Calculated properties

PET-OMAD-S (machine-learned potential) predicts that c-ZrO<sub>2</sub> has an average volume per atom of 10.8 Å3/atom. In experiments on ZrO2 (Fm-3m), the volume is 11.34 Å³/atom (diffraction).
PBEsol gives Sc<sub>2</sub>PtZn in Fm-3m, no. 225 an average volume per atom of 17.5 Å3/atom.
PBEsol gives CaMgO<sub>4</sub> in P2<sub>1</sub>/c, no. 14 an average volume per atom of 11.1 Å3/atom.
r²SCAN predicts that Ag<sub>4</sub>Br<sub>3</sub>Cl in P-43m, no. 215 has an average volume per atom of 29.5 Å3/atom.
SevenNet-0 (machine-learned potential) predicts that α-Bi has an average volume per atom of 35.9 Å3/atom. In the lab, it shows a volume of 34.99 Å³/atom (4 K, diffraction).
PET-OMat-S (machine-learned potential) gives CoNiB<sub>2</sub> in Pmn2<sub>1</sub>, no. 31 an average volume per atom of 7.9 Å3/atom.
rigid-ion Morse (force field) gives spinel MnFe2O4 in Fd-3m (remark: not the ground state) an average volume per atom of 10.8 Å3/atom. In the lab, it shows a volume of 10.96 Å³/atom (diffraction).
PBEsol+D3 predicts that 4H-SiC has an average volume per atom of 10.4 Å3/atom. Experiment gives SiC (24-layer polytype, R3m) a volume of 10.37 Å³/atom (diffraction).
LDA predicts that CuScAsCl in R3m has an average volume per atom of 21.2 Å3/atom.
PBEsol predicts that HfTiCu2Ge2 in I4mm has an average volume per atom of 14.9 Å3/atom.
PBE gives HfZrTiGeO8 in I-4 an average volume per atom of 10.8 Å3/atom.
r²SCAN gives SnSi<sub>2</sub> in I4<sub>1</sub>/amd, no. 141 an average volume per atom of 24.6 Å3/atom.
MACE-MPA-0 (machine-learned potential) gives thenardite (Na2SO4) in Fddd an average volume per atom of 13.3 Å3/atom. Measurements on Na2SO4 (Fddd) find a volume of 12.67 Å³/atom (diffraction).
MACE-MPA-0 (machine-learned potential) predicts that silver subfluoride (Ag<sub>2</sub>F) has an average volume per atom of 15.4 Å3/atom. In experiments on it, the volume is 14.56 Å³/atom (diffraction).
PBEsol gives In<sub>3</sub>AlN<sub>4</sub> in P3m1, no. 156 an average volume per atom of 14.2 Å3/atom.
MACE-MPA-0 (machine-learned potential) predicts that B<sub>6</sub>P<sub>5</sub>N in P31m, no. 157 has an average volume per atom of 11.2 Å3/atom.
SevenNet-l3i5 (machine-learned potential) gives HfVSi4 in Amm2 an average volume per atom of 14.8 Å3/atom.
PBEsol gives NaInS<sub>2</sub> in R-3m, no. 166 an average volume per atom of 20.7 Å3/atom. Experimentally, it has a volume of 20.76 Å³/atom (diffraction).
MACE-MPA-0 (machine-learned potential) gives RuFe<sub>2</sub>Ni in P4/mmm, no. 123 an average volume per atom of 12.3 Å3/atom.
LDA gives BaSrTi<sub>2</sub>O<sub>6</sub> in Cm, no. 8 an average volume per atom of 12.0 Å3/atom.
PET-OMat-S (machine-learned potential) predicts that hexagonal GeSb2Te4 in R-3m has an average volume per atom of 30.0 Å3/atom.
r²SCAN gives InI in Cmcm an average volume per atom of 37.9 Å3/atom. When it is measured, the volume is 37.20 Å³/atom (diffraction).
MACE-MPA-0 (machine-learned potential) gives Nowotny–Juza LiZnAs an average volume per atom of 17.9 Å3/atom.
rigid-ion Morse (force field) predicts that Ba<sub>4</sub>Ti<sub>3</sub>SnO<sub>12</sub> in R3m, no. 160 (remark: doubtful) has an average volume per atom of 13.1 Å3/atom.